C3H8N2O6Zn (P212121): theory against experiment

Volume
- calculated, r2SCAN+rVV10: 9.85 Å³/atom
- lab: 10.02 Å³/atom (120 K, diffraction)